Calculated properties

Measurements on In3AlP4 (alloy, P63mc) find a band gap of 2.05 eV (nanostructure, 300 K, cathodoluminescence). According to r²SCAN, the rhombohedral In<sub>3</sub>AlP<sub>4</sub>(11-20) surface in R-3m, No. 166 (7.6 Å film) has a calculated energy band gap of 0.0 eV.